Relaxed structures from a DFT study of Re on Ti's site in SrTiO3 (Pm-3m)

They can include metastable forms and reference structures, such as a clean host or a free molecule. Learned potentials proposed many of the starting structures, and made any amorphous part.

A periodic cell (O36ReSr12Ti11, charge +3), relaxed in r2SCAN with forces of up to 0.29 eV/Å left:
60
Lattice="3.9067 7.8133 3.9067 3.9067 3.9067 -7.8133 -3.9067 7.8133 -3.9067" pbc="T T T"
Ti 1.968 9.705 -9.751
O 0.019 9.793 -9.773
Re 1.951 13.674 -9.764
O 1.952 13.671 -7.895
O 1.966 5.857 -7.814
Sr 0 7.812 -7.803
Sr 3.869 7.844 -7.85
O 1.952 9.795 -7.821
Sr -0.038 11.685 -7.77
Sr 3.939 11.688 -7.774
Sr 3.943 15.648 -7.771
O 1.984 3.906 -5.875
Ti 1.864 5.85 -5.869
O 3.987 5.859 -5.868
O 1.972 7.802 -5.867
O 3.913 9.739 -5.856
Ti -1.966 9.755 -5.948
Ti 1.944 9.765 -5.853
Ti 5.843 9.833 -5.876
O 1.957 11.73 -5.878
O 0.015 13.682 -5.88
O 3.907 13.676 -5.879
Ti 5.858 13.673 -5.859
O 1.967 15.625 -5.892
O -1.968 7.813 -5.825
O -0.016 9.758 -5.837
Ti 1.963 13.681 -5.774
Sr 0.037 11.755 -3.952
Sr 0.012 3.904 -3.905
O -1.962 5.883 -3.89
O 1.98 5.851 -3.922
Sr 0.046 7.775 -3.946
Sr 3.861 7.842 -3.871
O 5.865 9.74 -3.924
O 1.928 9.773 -3.892
Sr 3.896 11.723 -3.91
O 1.95 13.686 -3.903
O 1.956 17.566 -3.912
O -1.951 9.767 -3.825
O -1.951 3.921 -1.951
O -0.007 5.886 -1.957
Ti 1.959 5.858 -1.963
O -1.95 7.898 -1.956
O -0.08 9.766 -1.951
O 3.913 9.776 -1.961
Ti 5.907 9.766 -1.999
O -1.956 11.641 -1.956
O -0.002 1.952 -1.934
O 1.949 3.894 -1.934
O 1.933 7.823 -1.946
Ti 2.041 9.774 -1.943
O 1.922 11.718 -1.939
O -0.019 13.645 -1.949
Ti 1.906 13.672 -1.908
O 3.9 13.661 -1.948
O 1.954 5.831 0.006
Sr 3.904 7.816 -0.007
O 1.939 9.771 0
O 1.95 7.803 1.948
Sr 3.862 7.788 3.863

A periodic cell (O36ReSr12Ti11, charge +1, atomic moments summing to 1.9 μB), relaxed in r2SCAN with forces of up to 0.36 eV/Å left:
60
Lattice="3.9067 7.8133 3.9067 3.9067 3.9067 -7.8133 -3.9067 7.8133 -3.9067" pbc="T T T"
O 1.954 11.679 -9.764
O 1.962 5.857 -7.809
Sr -0.001 7.812 -7.811
Sr 3.885 7.826 -7.833
O 1.948 9.749 -7.806
O -1.951 9.766 -7.809
Sr -0.018 11.707 -7.793
O 1.954 13.678 -7.832
O 1.953 3.901 -5.855
O 0.006 5.859 -5.858
Ti 1.906 5.856 -5.86
O 3.926 5.853 -5.862
O -1.945 7.809 -5.858
O 1.954 7.811 -5.853
Ti -1.956 9.765 -5.908
Ti 1.951 9.766 -5.862
O 3.9 9.785 -5.858
Ti 5.847 9.773 -5.867
O 1.945 11.723 -5.86
O 0.007 13.673 -5.874
O 3.9 13.677 -5.868
O 1.943 15.63 -5.862
O 3.904 17.562 -5.864
O -0.009 9.766 -5.847
Ti 1.954 13.674 -5.813
Sr 0.002 3.906 -3.906
O 1.965 5.861 -3.917
Sr 0.019 7.8 -3.924
Sr 3.887 7.825 -3.89
O -1.956 9.761 -3.889
O 1.94 9.765 -3.897
O 5.862 9.783 -3.906
Sr 0.017 11.731 -3.927
Sr 3.903 11.719 -3.907
Sr 7.79 11.713 -3.928
O 1.949 13.672 -3.911
O 1.96 3.903 -1.954
O 0.006 5.841 -1.956
Ti 1.955 5.86 -1.953
O 1.951 7.814 -1.961
Re -1.954 9.766 -1.954
O -0.021 9.772 -1.952
Ti 2 9.769 -1.955
O 3.9 9.767 -1.956
Ti 5.888 9.764 -1.978
O 1.952 11.724 -1.959
O 0.005 1.949 -1.945
Ti -1.942 5.852 -1.947
O 0.002 13.69 -1.95
Ti 1.924 13.675 -1.929
O 1.957 5.877 -0.008
Sr 0.02 7.8 0.018
Sr 3.906 7.814 -0.003
O 1.943 9.768 -0.005
Sr 0.021 11.726 0.02
O 1.949 13.655 -0.001
O 1.951 3.946 1.95
O 1.951 7.818 1.951
Ti 1.953 9.766 1.953
O 1.954 11.714 1.955

A periodic cell (O36ReSr12Ti11, charge -1), relaxed in r2SCAN with forces of up to 0.15 eV/Å left:
60
Lattice="3.9067 7.8133 3.9067 3.9067 3.9067 -7.8133 -3.9067 7.8133 -3.9067" pbc="T T T"
Re 1.94 13.672 -9.767
O -0.017 9.905 -9.703
Sr 3.873 7.824 -7.827
O 2.026 9.778 -7.806
Sr -0.031 11.693 -7.8
Sr 3.914 11.701 -7.798
O 1.855 13.648 -7.774
Sr 3.908 15.648 -7.789
O 3.891 5.715 -5.928
Ti 1.934 5.851 -5.854
O 2.085 7.815 -5.878
O -0.011 9.624 -5.946
Ti 1.937 9.766 -5.871
Ti 5.834 9.751 -5.856
O 3.897 13.525 -5.933
Ti 1.931 13.67 -5.875
Ti 5.845 13.672 -5.859
O 2.09 15.637 -5.871
O -0.009 6.007 -5.791
O 5.707 7.849 -5.83
Ti -1.964 9.766 -5.845
O 3.891 9.92 -5.788
O 1.787 11.713 -5.821
O 5.698 15.617 -5.83
O 2.016 5.901 -3.908
Sr 0.006 7.799 -3.92
Sr 3.876 7.822 -3.894
O 1.869 9.727 -3.907
O -1.875 9.791 -3.946
O 5.92 9.817 -3.894
Sr 0.008 11.742 -3.921
Sr 3.888 11.728 -3.905
O 5.781 13.642 -3.905
O 2.015 13.686 -3.902
Sr 3.887 15.611 -3.912
O 2.1 3.916 -1.993
O -0.011 5.706 -2.026
Ti -1.957 5.873 -1.959
O -1.822 7.775 -1.982
O 3.892 9.619 -2.024
Ti 1.943 9.772 -1.96
Ti 5.855 9.758 -1.952
O 2.089 11.717 -1.99
O -0.01 13.534 -2.017
Ti 1.927 13.678 -1.957
O -0.014 2.102 -1.882
Ti 1.939 5.855 -1.944
O 3.891 6.007 -1.869
O 1.798 7.817 -1.934
O -0.009 9.911 -1.886
O 5.705 11.728 -1.917
O 1.798 15.618 -1.943
O 1.859 5.847 -0.01
Sr 3.901 7.825 0.009
O 2.009 9.799 -0.001
O 5.776 9.755 -0.007
Sr 3.898 11.706 -0.001
O 1.871 13.624 -0.016
O 2.09 7.821 1.92
Sr 3.88 7.793 3.88

A periodic cell (O36ReSr12Ti11, charge -1, atomic moments summing to 1.9 μB), relaxed in r2SCAN with forces of up to 0.37 eV/Å left:
60
Lattice="3.9067 7.8133 3.9067 3.9067 3.9067 -7.8133 -3.9067 7.8133 -3.9067" pbc="T T T"
Sr 3.88 7.818 -7.831
O 1.962 9.757 -7.809
Sr -0.031 11.705 -7.799
O 1.943 13.672 -7.769
O -0.005 5.87 -5.855
Ti 1.943 5.856 -5.858
O 3.864 5.854 -5.858
O 1.943 7.814 -5.856
O 5.859 7.853 -5.857
Ti -1.952 9.763 -5.862
O 0.002 9.769 -5.879
Ti 1.956 9.768 -5.868
O 3.903 9.78 -5.863
Ti 5.858 9.761 -5.859
Ti 1.95 13.675 -5.858
O 3.906 13.669 -5.859
O 5.857 15.619 -5.859
O 3.902 17.571 -5.861
O 1.943 11.715 -5.848
O -0.003 13.67 -5.842
O 1.951 15.63 -5.847
O -1.944 9.766 -3.951
O 1.953 1.963 -3.912
O 1.939 5.871 -3.904
Sr 0.02 7.801 -3.93
Sr 3.884 7.825 -3.885
O 1.964 9.755 -3.909
O 5.865 9.779 -3.9
Sr 0.028 11.734 -3.922
Sr 3.905 11.727 -3.903
Sr 7.787 11.711 -3.925
O 1.952 13.662 -3.901
O 5.851 13.672 -3.907
Sr 3.9 15.619 -3.91
O -0.001 1.956 -1.954
O 1.961 3.911 -1.967
O 0.001 5.845 -1.951
Ti -1.954 5.864 -1.957
O -1.951 7.772 -1.954
O 1.961 7.812 -1.959
Re -1.954 9.766 -1.954
O 0.041 9.77 -1.955
Ti 1.963 9.769 -1.956
O 3.911 9.756 -1.96
Ti 5.863 9.764 -1.956
O 1.967 11.719 -1.961
O 0.003 13.682 -1.952
Ti 1.949 13.674 -1.952
O 1.953 15.622 -1.968
Ti 1.95 5.857 -1.945
O 5.845 11.72 -1.947
O 1.943 5.869 -0.005
Sr 0.028 7.807 0.021
Sr 3.911 7.82 0
O 1.962 9.766 -0.001
Sr 0.027 11.728 0.021
Sr 3.905 11.711 -0.006
O 1.947 13.66 -0.008
O 1.958 7.82 1.954
Ti 1.952 9.766 1.952

A periodic cell (O36ReSr12Ti11, charge -3), relaxed in r2SCAN with forces of up to 0.12 eV/Å left:
60
Lattice="3.9067 7.8133 3.9067 3.9067 3.9067 -7.8133 -3.9067 7.8133 -3.9067" pbc="T T T"
Ti 1.947 9.79 -9.769
Re 1.942 13.674 -9.768
O -0.03 9.937 -9.708
Sr 3.877 7.816 -7.821
O 2.023 9.766 -7.81
Sr -0.026 11.696 -7.803
Sr 3.91 11.711 -7.807
O 1.867 13.666 -7.766
Sr 3.9 15.646 -7.789
O 3.837 5.692 -5.909
O 2.109 7.824 -5.861
O -0.009 9.588 -5.949
Ti 5.839 9.743 -5.858
Ti 1.944 9.767 -5.866
O 3.903 13.468 -5.925
Ti 1.924 13.671 -5.897
Ti 5.845 13.674 -5.86
O 2.132 15.626 -5.852
Ti 1.972 5.844 -5.849
O -0.03 6.073 -5.796
O 5.693 7.862 -5.846
Ti -1.954 9.767 -5.826
O 3.888 9.963 -5.806
O 1.74 11.713 -5.845
O 5.648 15.611 -5.845
O -1.889 9.771 -3.957
O 1.985 5.878 -3.897
Sr 0.005 7.809 -3.921
Sr 3.878 7.813 -3.896
O 1.892 9.751 -3.916
O 5.922 9.797 -3.897
Sr -0.002 11.734 -3.919
Sr 3.894 11.727 -3.906
O 2.009 13.664 -3.897
O 5.77 13.657 -3.91
Sr 3.894 15.606 -3.908
O 2.143 3.918 -1.971
O -0.007 5.666 -2.005
O -1.809 7.763 -1.968
O 1.771 7.805 -1.953
O 3.913 9.553 -2.025
Ti 1.912 9.776 -1.964
O 2.146 11.722 -1.971
O 0.006 13.502 -2.013
Ti 1.946 13.676 -1.96
O 1.752 15.628 -1.96
O -0.02 2.156 -1.888
Ti 1.936 5.857 -1.947
O 3.889 6.042 -1.869
Ti 5.842 9.759 -1.949
O 0.048 9.933 -1.899
O 5.642 11.72 -1.934
O 1.863 5.863 -0.004
Sr 3.894 7.834 -0.001
O 2.021 9.78 0.005
O 5.775 9.775 -0.013
Sr 3.894 11.705 0.004
O 1.872 13.643 -0.012
O 2.144 7.828 1.938
Sr 3.886 7.794 3.887

A periodic cell (O36ReSr12Ti11, charge -2, atomic moments summing to 1 μB), relaxed in r2SCAN with forces of up to 0.27 eV/Å left:
60
Lattice="3.9067 7.8133 3.9067 3.9067 3.9067 -7.8133 -3.9067 7.8133 -3.9067" pbc="T T T"
Re 1.947 13.672 -9.769
O -0.007 9.923 -9.691
Sr 3.875 7.826 -7.825
O 2.044 9.791 -7.812
Sr -0.032 11.692 -7.802
O 1.85 13.644 -7.764
Sr 3.913 15.648 -7.789
O -0.004 9.609 -5.96
O 3.849 5.692 -5.927
Ti 1.954 5.847 -5.853
O 2.098 7.813 -5.885
Ti 1.944 9.764 -5.864
Ti 5.841 9.765 -5.864
O 3.908 13.502 -5.942
Ti 1.931 13.673 -5.878
Ti 5.851 13.673 -5.861
O 2.115 15.628 -5.883
O -0.023 6.033 -5.778
O 5.69 7.853 -5.821
Ti -1.948 9.764 -5.843
O 3.904 9.938 -5.78
O 1.778 11.713 -5.826
O 5.681 15.619 -5.825
O -1.866 9.796 -3.957
O 2.01 5.899 -3.901
Sr 0.016 7.8 -3.92
Sr 3.869 7.823 -3.893
O 1.879 9.727 -3.913
O 5.945 9.811 -3.9
Sr 0.012 11.745 -3.922
Sr 3.893 11.735 -3.902
O 5.762 13.636 -3.913
O 2.031 13.691 -3.894
Sr 3.894 15.605 -3.912
O 2.115 3.912 -1.99
O -0.011 5.689 -2.032
Ti -1.952 5.859 -1.951
O -1.796 7.772 -1.987
O 3.922 9.594 -2.039
Ti 1.937 9.777 -1.961
Ti 5.85 9.761 -1.951
O 2.121 11.718 -1.99
O -0.003 13.515 -2.031
Ti 1.946 13.677 -1.957
O -0.014 2.123 -1.874
Ti 1.945 5.86 -1.949
O 3.896 6.016 -1.855
O 1.794 7.813 -1.929
O 0.045 9.933 -1.884
O 5.679 11.722 -1.92
O 1.778 15.625 -1.934
O 1.849 5.834 -0.003
Sr 0.017 7.797 0.013
Sr 3.9 7.833 0.003
O 5.768 9.747 -0.014
O 2.04 9.801 0.003
Sr 3.9 11.704 -0.004
O 1.858 13.627 -0.009
O 2.12 7.819 1.919
Sr 3.888 7.792 3.887

A periodic cell (O36ReSr12Ti11, atomic moments summing to 2.8 μB), relaxed in r2SCAN with forces of up to 0.12 eV/Å left:
60
Lattice="3.9067 7.8133 3.9067 3.9067 3.9067 -7.8133 -3.9067 7.8133 -3.9067" pbc="T T T"
Sr 3.882 7.827 -7.836
O 1.957 9.76 -7.813
Sr -0.025 11.701 -7.79
O 1.949 13.675 -7.783
O -0.001 5.866 -5.862
Ti 1.941 5.859 -5.858
O 3.875 5.855 -5.856
O 1.95 7.815 -5.858
Ti -1.953 9.766 -5.871
O 0.002 9.77 -5.868
Ti 1.952 9.766 -5.861
O 3.906 9.774 -5.866
Ti 5.855 9.773 -5.864
O 1.95 11.717 -5.856
O -0.003 13.669 -5.852
O 3.908 13.673 -5.858
O 1.948 15.627 -5.851
O 3.902 17.573 -5.862
Ti 1.951 13.672 -5.849
O 1.953 1.959 -3.907
O 1.942 5.863 -3.904
Sr 0.024 7.795 -3.931
Sr 3.882 7.83 -3.883
O -1.951 9.763 -3.938
O 1.963 9.762 -3.91
O 5.858 9.772 -3.903
Sr 0.023 11.738 -3.93
Sr 3.904 11.723 -3.904
Sr 7.789 11.704 -3.929
O 1.952 13.667 -3.907
O 5.858 13.672 -3.909
Sr 3.905 15.623 -3.905
O 1.955 3.908 -1.957
Ti 1.953 5.859 -1.953
O -1.955 7.782 -1.954
O 1.956 7.811 -1.956
Re -1.954 9.766 -1.954
O 0.03 9.771 -1.958
Ti 1.964 9.766 -1.956
O 3.906 9.759 -1.952
Ti 5.866 9.765 -1.959
O 1.963 11.721 -1.958
O 0.003 13.679 -1.952
O 1.957 15.625 -1.963
Ti -1.949 5.852 -1.95
O -0.001 5.852 -1.948
O 5.849 11.718 -1.949
Ti 1.946 13.673 -1.948
O 1.948 5.866 -0.001
Sr 0.023 7.799 0.022
Sr 3.907 7.816 -0.003
O 1.954 9.766 0.002
Sr 0.023 11.735 0.022
Sr 3.908 11.716 -0.003
O 1.953 13.667 -0.004
O 1.953 3.936 1.954
O 1.954 7.816 1.955
Ti 1.953 9.766 1.953
O 3.904 9.765 1.951
O 1.951 11.716 1.951

A periodic cell (O36ReSr12Ti11, charge +2, atomic moments summing to 1 μB), relaxed in r2SCAN with forces of up to 0.14 eV/Å left:
60
Lattice="3.9067 7.8133 3.9067 3.9067 3.9067 -7.8133 -3.9067 7.8133 -3.9067" pbc="T T T"
O 1.955 7.819 -9.764
O 0.015 9.778 -9.769
Re 1.952 13.673 -9.766
O 1.977 5.852 -7.809
O -1.951 9.769 -7.809
O 1.954 9.764 -7.81
Sr -0.029 11.69 -7.772
Sr 3.932 11.689 -7.778
O 1.95 13.678 -7.835
Sr 3.937 15.649 -7.773
O 1.997 3.916 -5.852
Ti 1.864 5.852 -5.863
O 3.989 5.863 -5.864
O 1.98 7.796 -5.862
Ti -1.961 9.761 -5.911
Ti 1.941 9.763 -5.857
Ti 5.84 9.796 -5.873
O 1.954 11.716 -5.858
O 3.906 13.674 -5.866
Ti 5.859 13.672 -5.86
O 1.966 15.638 -5.858
O -0.009 9.751 -5.849
O 3.91 9.753 -5.848
Ti 1.958 13.677 -5.81
Sr 0.011 3.904 -3.896
O 1.981 5.867 -3.92
Sr 0.031 7.786 -3.938
Sr 3.875 7.837 -3.876
O -1.951 9.761 -3.885
O 1.924 9.759 -3.894
O 5.862 9.774 -3.904
Sr 0.028 11.749 -3.948
Sr 3.893 11.721 -3.917
O 1.95 13.67 -3.912
Sr 3.898 15.627 -3.905
O 1.952 3.909 -1.955
O -0.004 5.872 -1.966
Ti 1.963 5.862 -1.957
O 3.914 5.875 -1.964
O -1.954 7.836 -1.953
O 1.925 7.83 -1.953
O -0.083 9.762 -1.951
Ti 2.041 9.773 -1.95
O 3.907 9.783 -1.955
Ti 5.906 9.766 -1.985
O -1.954 11.697 -1.955
O 1.909 11.709 -1.962
O -0.015 13.661 -1.952
O 3.905 13.655 -1.953
O 1.94 15.614 -1.955
O 0 1.952 -1.948
Ti -1.936 5.83 -1.941
Ti 1.905 13.672 -1.923
Sr -0.03 3.937 -0.036
O 1.952 5.863 -0.004
Sr 3.914 7.811 -0.001
O 1.928 9.772 -0.005
O 1.95 13.665 -0.003
O 1.95 7.807 1.95
Sr 3.873 7.789 3.866

A periodic cell (O78ReSr26Ti25, charge +3), relaxed in r2SCAN:
130
Lattice="11.72 3.9067 0 0 11.72 -3.9067 3.9067 0 11.72" pbc="T T T"
O 5.855 7.826 -1.952
Ti 1.971 9.668 -1.951
Ti 5.868 9.776 -1.955
O 7.811 9.791 -1.957
Ti 9.766 9.771 -1.962
O 5.829 11.742 -1.95
O 9.778 11.731 -1.963
O 1.954 11.797 -1.954
O 7.812 13.691 -1.958
Ti 9.813 13.674 -1.957
O 11.734 13.705 -1.954
O 1.956 7.814 -1.937
O 3.895 9.802 -1.949
O 5.826 1.96 0.012
Sr 3.954 3.949 -0.05
Sr 7.809 3.906 -0.021
O 1.956 5.826 0.011
O 5.862 5.862 0.006
O 9.795 5.86 0.015
Sr 3.927 7.819 -0.002
Sr 7.796 7.83 -0.005
Sr 11.67 7.862 -0.041
O 1.949 9.8 -0.012
O 5.861 9.769 0.005
O 9.767 9.764 -0.004
Sr 3.955 11.669 0.041
Sr 7.833 11.703 0.006
Sr 11.698 11.715 0
O 9.764 13.673 -0.005
O 1.955 1.953 0.077
Ti 5.957 1.957 1.937
O 9.799 3.918 1.949
Ti 1.933 5.958 1.949
O 1.948 7.812 1.936
O 11.731 9.729 1.949
O 7.804 13.665 1.943
Re 1.952 1.953 1.954
O 3.829 1.954 1.954
O 1.953 3.829 1.951
O 5.824 3.896 1.959
O 3.89 5.829 1.952
O 7.812 5.843 1.958
Ti 5.808 5.86 1.957
Ti 9.665 5.855 1.972
O 11.796 5.858 1.951
O 5.847 7.803 1.963
O 9.796 7.791 1.951
O 7.816 9.741 1.958
Ti 1.947 9.815 1.953
O 3.901 9.764 1.955
Ti 5.862 9.76 1.963
Ti 9.76 9.757 1.956
O 5.86 11.716 1.957
O 9.773 11.707 1.954
Ti 9.76 13.666 1.957
O 11.716 13.671 1.951
O 1.953 1.953 3.83
O 5.832 1.953 3.892
Sr 7.816 3.907 3.928
O 1.957 5.831 3.885
O 5.86 5.859 3.91
O 9.799 5.854 3.895
Sr 3.911 7.834 3.923
Sr 7.799 7.822 3.925
O 5.861 9.774 3.92
O 9.77 9.76 3.906
Sr 3.908 11.698 3.911
Sr 7.824 11.701 3.894
Sr 11.702 11.734 3.917
O 9.745 13.671 3.91
O 13.665 13.685 3.895
Sr 11.671 3.865 3.956
Sr 3.947 3.956 3.955
Sr 11.674 7.859 3.955
O 1.953 0.015 5.829
O 3.897 1.946 5.826
Ti 5.86 1.946 5.812
O 11.741 5.858 5.832
O 13.68 7.801 5.824
O 13.67 11.718 5.836
O 5.861 3.901 5.864
O 9.769 3.903 5.859
O 3.911 5.86 5.858
Ti 5.869 5.861 5.864
O 7.826 5.86 5.853
Ti 9.776 5.861 5.866
O 5.863 7.816 5.884
O 9.773 7.812 5.858
O 3.902 9.769 5.862
Ti 5.86 9.76 5.868
O 7.812 9.769 5.866
Ti 9.767 9.766 5.861
O 11.722 9.763 5.853
Ti 13.675 9.773 5.852
O 5.857 11.732 5.897
O 9.76 11.722 5.862
Ti 9.756 13.675 5.855
O 11.708 13.676 5.866
Ti 13.663 13.674 5.854
Ti 13.678 5.878 5.958
O 5.845 1.948 7.815
Sr 3.907 3.927 7.808
Sr 7.829 3.913 7.794
Sr 11.704 3.902 7.832
O 5.868 5.848 7.824
O 9.788 5.864 7.811
O 13.691 5.865 7.812
Sr 3.901 7.795 7.797
Sr 7.831 7.8 7.804
Sr 11.713 7.831 7.828
O 5.857 9.795 7.834
O 9.765 9.773 7.815
O 13.673 9.759 7.801
Sr 7.861 11.671 7.766
Sr 11.733 11.712 7.794
O 13.671 13.675 7.809
Sr 15.585 15.575 7.766
Ti 5.859 1.934 9.668
O 3.919 1.958 9.802
O 7.793 1.958 9.796
O 5.86 3.891 9.797
O 9.764 3.912 9.768
O 13.673 3.913 9.761
Ti 5.865 5.811 9.766
O 3.912 5.863 9.764
O 7.817 5.864 9.768
Ti 9.774 5.869 9.766
O 11.731 5.868 9.779
Ti 13.678 5.864 9.815
O 13.675 7.817 9.763

A periodic cell (O78ReSr26Ti25, charge +1, atomic moments summing to 1.9 μB), relaxed in r2SCAN:
130
Lattice="11.72 3.9067 0 0 11.72 -3.9067 3.9067 0 11.72" pbc="T T T"
O 1.953 7.813 -1.961
Ti 1.958 9.748 -1.953
O 3.91 9.756 -1.953
Ti 5.86 9.768 -1.954
O 7.814 9.764 -1.955
Ti 9.763 9.771 -1.96
O 1.952 11.691 -1.954
O 5.853 11.721 -1.956
O 9.758 11.721 -1.954
O 7.805 13.674 -1.956
Ti 9.787 13.673 -1.956
O 11.716 13.663 -1.954
O 1.952 1.953 0.024
O 5.833 1.955 0.007
Sr 3.929 3.94 -0.03
Sr 7.812 3.906 -0.008
O 1.956 5.871 -0.003
O 5.865 5.859 0.001
O 9.794 5.86 0.011
Sr 3.908 7.818 -0.001
Sr 7.806 7.826 -0.002
Sr 11.697 7.851 -0.026
O 1.948 9.758 0.004
O 5.86 9.769 0.001
O 9.768 9.764 -0.001
Sr 3.93 11.682 0.025
Sr 7.823 11.707 0.002
Sr 11.717 11.718 0.001
O 9.762 13.676 -0.001
Ti 5.91 1.952 1.946
Re 1.954 1.954 1.953
O 3.881 1.956 1.952
O 1.954 3.937 1.953
O 5.857 3.908 1.952
O 9.77 3.905 1.954
Ti 1.945 5.881 1.954
O 3.909 5.873 1.952
Ti 5.838 5.86 1.954
O 7.822 5.859 1.954
Ti 9.719 5.859 1.96
O 11.746 5.857 1.954
O 1.952 7.816 1.962
O 5.87 7.812 1.953
O 9.774 7.812 1.955
Ti 1.951 9.767 1.954
O 3.906 9.766 1.956
Ti 5.866 9.76 1.959
O 7.814 9.769 1.954
Ti 9.768 9.765 1.954
O 11.716 9.779 1.952
O 5.857 11.723 1.951
O 9.758 11.723 1.956
Ti 9.763 13.669 1.955
O 11.714 13.675 1.957
O 1.955 1.953 3.882
O 5.836 1.952 3.895
Sr 3.93 3.941 3.932
Sr 7.814 3.908 3.915
Sr 11.696 3.874 3.938
O 1.955 5.866 3.91
O 5.864 5.855 3.904
O 9.794 5.858 3.9
Sr 3.906 7.821 3.91
Sr 7.806 7.822 3.911
Sr 11.696 7.846 3.934
O 5.86 9.769 3.906
O 9.769 9.766 3.908
Sr 3.906 11.699 3.907
Sr 7.817 11.708 3.899
Sr 11.717 11.723 3.908
O 9.747 13.676 3.909
O 13.665 13.677 3.911
O 3.899 1.951 5.837
Ti 5.86 1.95 5.837
O 7.804 1.957 5.849
O 7.821 5.859 5.849
O 11.732 5.859 5.842
O 1.953 0 5.857
O 5.857 3.904 5.855
O 9.767 3.907 5.858
O 3.909 5.86 5.857
Ti 5.863 5.866 5.861
Ti 9.768 5.86 5.864
Ti 13.674 5.859 5.912
O 5.862 7.811 5.852
O 9.771 7.811 5.857
O 13.676 7.811 5.859
O 3.904 9.767 5.861
Ti 5.86 9.766 5.863
O 7.814 9.766 5.861
Ti 9.767 9.765 5.86
O 11.72 9.766 5.859
Ti 13.675 9.766 5.857
O 5.859 11.722 5.861
O 9.761 11.722 5.862
O 13.671 11.722 5.868
Ti 9.762 13.675 5.856
O 11.711 13.676 5.869
Ti 13.67 13.668 5.857
O 5.847 1.954 7.811
Sr 3.91 3.927 7.811
Sr 7.817 3.917 7.806
Sr 11.713 3.898 7.821
O 5.869 5.858 7.809
O 9.786 5.859 7.811
O 13.687 5.859 7.815
Sr 3.908 7.806 7.809
Sr 7.815 7.811 7.814
Sr 11.717 7.824 7.821
O 5.858 9.761 7.809
O 9.765 9.767 7.812
O 13.675 9.764 7.814
Sr 7.837 11.686 7.785
Sr 11.728 11.71 7.806
O 13.669 13.679 7.815
Sr 15.605 15.591 7.786
Ti 5.859 1.953 9.714
O 3.915 1.953 9.789
O 7.8 1.955 9.784
O 5.859 3.907 9.77
O 9.765 3.907 9.769
O 13.677 3.909 9.771
O 3.907 5.86 9.765
Ti 5.862 5.862 9.769
O 7.819 5.86 9.765
Ti 9.77 5.867 9.767
O 11.73 5.856 9.779
Ti 13.676 5.86 9.788
O 9.776 7.811 9.765
O 13.678 7.809 9.768

A periodic cell (O78ReSr26Ti25, charge -1, atomic moments summing to 1.9 μB), relaxed in r2SCAN:
130
Lattice="11.72 3.9067 0 0 11.72 -3.9067 3.9067 0 11.72" pbc="T T T"
O 1.953 7.814 -1.958
Ti 1.952 9.761 -1.953
O 3.911 9.76 -1.953
Ti 5.859 9.769 -1.952
O 7.815 9.76 -1.954
Ti 9.763 9.769 -1.961
O 1.954 11.693 -1.955
O 5.864 11.714 -1.957
O 7.813 13.668 -1.954
Ti 9.768 13.675 -1.955
O 11.715 13.668 -1.953
O 11.719 9.764 -1.949
O 9.762 11.72 -1.948
O 1.957 1.953 -0.027
Sr 3.927 3.929 -0.021
Sr 7.815 3.907 -0.003
O 1.951 5.866 -0.003
O 5.861 5.857 -0.002
O 9.762 5.86 -0.002
Sr 3.905 7.813 0
Sr 7.814 7.814 -0.001
Sr 11.702 7.832 -0.02
O 1.954 9.762 0.005
O 5.86 9.766 -0.001
O 9.769 9.767 0.002
Sr 3.927 11.7 0.021
Sr 7.816 11.718 0.001
Sr 11.721 11.723 0.001
O 9.767 13.677 0.003
O 5.867 7.814 1.947
O 5.859 11.719 1.949
Re 1.955 1.954 1.954
O 3.932 1.954 1.953
Ti 5.872 1.952 1.954
O 1.955 3.935 1.956
O 5.869 3.909 1.95
O 9.76 3.905 1.956
Ti 1.953 5.868 1.954
O 3.912 5.867 1.953
Ti 5.86 5.86 1.954
O 7.816 5.866 1.953
Ti 9.759 5.86 1.952
O 11.698 5.858 1.956
O 1.953 7.814 1.96
O 9.765 7.818 1.956
Ti 1.953 9.767 1.951
O 3.909 9.768 1.951
Ti 5.866 9.763 1.961
O 7.814 9.773 1.954
Ti 9.77 9.764 1.953
O 11.716 9.774 1.954
O 9.762 11.723 1.957
Ti 9.764 13.67 1.959
O 11.719 13.677 1.952
O 13.673 15.623 1.963
O 1.952 1.953 3.935
O 5.868 1.952 3.908
Sr 3.928 3.926 3.925
Sr 7.813 3.906 3.909
Sr 11.7 3.884 3.929
O 5.86 5.857 3.904
O 9.762 5.86 3.911
Sr 3.905 7.817 3.905
Sr 7.81 7.813 3.907
Sr 11.703 7.831 3.926
O 5.861 9.76 3.903
O 9.77 9.765 3.909
O 13.674 9.772 3.914
Sr 3.905 11.718 3.905
Sr 7.811 11.719 3.905
Sr 11.723 11.723 3.906
O 9.774 13.673 3.907
O 13.674 13.67 3.912
O 5.859 7.812 5.848
O 5.859 11.716 5.849
O 3.91 1.955 5.864
Ti 5.859 1.952 5.862
O 7.816 1.956 5.866
O 5.859 3.907 5.852
O 9.767 3.907 5.861
O 3.909 5.859 5.858
Ti 5.865 5.867 5.865
O 7.813 5.86 5.862
Ti 9.768 5.858 5.859
O 11.715 5.86 5.865
Ti 13.674 5.859 5.864
O 9.768 7.813 5.86
O 13.675 7.817 5.871
O 3.906 9.768 5.862
Ti 5.859 9.771 5.865
O 7.816 9.766 5.862
Ti 9.767 9.765 5.86
O 11.719 9.765 5.859
Ti 13.678 9.761 5.856
O 9.765 11.719 5.861
O 13.675 11.722 5.873
Ti 9.764 13.676 5.861
O 11.721 13.675 5.858
Ti 13.669 13.668 5.854
O 5.864 1.953 7.811
Sr 3.91 3.908 7.814
Sr 7.811 3.909 7.812
Sr 11.722 3.907 7.816
O 5.86 5.865 7.81
O 9.759 5.861 7.814
O 13.671 5.859 7.816
Sr 3.909 7.81 7.815
Sr 7.81 7.81 7.817
Sr 11.725 7.812 7.816
O 5.859 9.761 7.807
O 9.766 9.767 7.812
O 13.674 9.773 7.818
Sr 7.83 11.7 7.794
Sr 11.726 11.72 7.811
O 9.771 13.672 7.809
O 13.675 13.679 7.816
Sr 15.608 15.607 7.795
O 3.905 1.951 9.763
Ti 5.861 1.955 9.763
O 7.818 1.953 9.761
O 5.861 3.911 9.758
O 9.766 3.907 9.768
O 13.677 3.906 9.774
Ti 5.861 5.863 9.772
O 7.815 5.858 9.771
Ti 9.77 5.865 9.764
O 11.719 5.856 9.763
Ti 13.677 5.86 9.764
O 9.773 7.811 9.765
O 13.678 7.813 9.772
